At the r²SCAN level, Fe(OH)2F [C2] shows a mean atomic volume of 8.7 Å3/atom.

According to r²SCAN, Li2TiCl5 [#10] has a total magnetic moment per atom of 0.00 Bohr magnetons per atom.

At the r²SCAN level, Lu4Os7Ge6 [#229] shows a calculated density of 14.58 g/cm3, a cohesion energy of 6.19 eV per atom and a total density of states (TDOS) at EF of 0.83 per eV per atom.

At the r²SCAN level, W3Ni3SiP2 [#189] shows a calculated density of 12.29 g/cm3, a cohesion energy of 5.82 eV per atom and a total density of states (TDOS) at EF of 0.28 per eV per atom.

At the r2SCAN+U level, CuVF8 [#12] (metal: Li, role: cathode) shows a mean Li half-cell voltage on discharge to 1.5 V of 3.44 V, a capacity for lithium uptake on discharge to 1.5 V of 805 mAh/g and a relative volume change upon reaction with lithium down to 1.5 V of 7 %.

At the r2SCAN+rVV10 level, Pb3TaS2 [P-6m2] shows a total magnetic moment per atom of 0.00 Bohr magnetons per atom.

At the G₀W₀@HSE06 level, CsAuS [Cmcm] shows a min. Eg^dir (G0W0, HSE06 start) of 3.92 eV and a minimum direct gap minus fundamental gap (G0W0 on HSE06) of 0.26 eV.

At the HSE06 level, CsTlSnTe3 [#63] shows a computed band-gap energy of 0.00 eV.

According to r2SCAN+rVV10, Mn2FeOF5 [#8] has a formation energy of -2.60 eV per atom.

At the PBEsol level, Ra2AcBiO6 [#148] shows a mean atomic volume of 17.9 Å3/atom.

According to r²SCAN, UIrPN [#166] has a calculated density of 12.67 g/cm3, a formation energy with respect to competing phases of 73 meV atom⁻¹ and a cohesion energy of 6.40 eV per atom.

At the HSEsol level, MgSc2S4 [Fd-3m] shows a total magnetic moment per atom of 0.00 Bohr magnetons per atom.

At the r2SCAN+rVV10 level, Rb2SnO3 [#63] shows a G of 19 GPa and a Young modulus of 52 GPa.

According to PBE, orthorhombic Co2C has a mean atomic volume of 9.4 Å3/atom. Experiment gives Co2C (Pnnm) a volume of 9.38 Å³/atom (diffraction).

According to r2SCAN+D4, As2O3 [#19] has a computed smallest valence-to-conduction band separation at the same k-point of 4.27 eV. As measured, As2O3 (monoclinic, P21/c) has a band gap of 4.0 eV.

According to r2SCAN+rVV10, Rb2ScInBr6 [#225] has a formation energy of -1.70 eV per atom.

At the r²SCAN level, TiRe [#221] shows a G of 79 GPa and a Young modulus of 214 GPa.

At the r²SCAN level, Al3CrV2O12 [#12] shows a mean atomic volume of 10.5 Å3/atom.

At the r2SCAN+rVV10 level, Ge2Sb2TeI5 [#156] shows a total magnetic moment per atom of 0.00 Bohr magnetons per atom.

At the r2SCAN+U+rVV10 level, WCl4 [#2] shows a mean atomic volume of 24.5 Å3/atom.

At the r²SCAN level, LaAgAu [Pnma] shows a calculated density of 10.23 g/cm3, a cohesion energy of 4.03 eV per atom and a total density of states (TDOS) at EF of 0.801 per eV per atom.

At the r2SCAN+U level, Li4Mo5O10 [#5] shows a total magnetic moment per atom of 0.11 Bohr magnetons per atom.

At the r²SCAN level, Cu2S [C2/c] shows a formation energy of -0.19 eV per atom. When Cu2S (P21/c) is measured, the formation enthalpy is -19 kcal/mol (crystalline, from alpha sulfur).

At the r²SCAN level, Co2BeGe2 [#164] shows a mean atomic volume of 12.0 Å3/atom.

At the r²SCAN level, TaNbN2 [Imm2] shows a formation energy of -1.32 eV per atom.

According to r2SCAN+rVV10, HgO [#138] has a computed smallest valence-to-conduction band separation at the same k-point of 1.65 eV.

At the r²SCAN level, LiCu2NiS4 [#121] shows a calculated density of 3.75 g/cm3, a formation energy with respect to competing phases of 122 meV atom⁻¹, a cohesion energy of 3.69 eV per atom and a total density of states (TDOS) at EF of 0.54 per eV per atom.

According to r²SCAN, GdPtAu [#44] has a computed band-gap energy of 0.00 eV.

At the r²SCAN level, HoGaO3 [#63] (remark: 4f moments left out) shows a total magnetic moment per atom of 0.00 Bohr magnetons per atom.

According to r2SCAN+rVV10, Hf2Sn3Ta2O12 [#160] has a mean atomic volume of 14.1 Å3/atom.

At the PBE level, HoAsS [Pnma] shows a calculated density of 7.29 g/cm3, a formation energy with respect to competing phases of -56 meV atom⁻¹ and a total density of states (TDOS) at EF of 0.01 per eV per atom.

According to r²SCAN, ZrSiSb [#129] has a computed band-gap energy of 0.00 eV.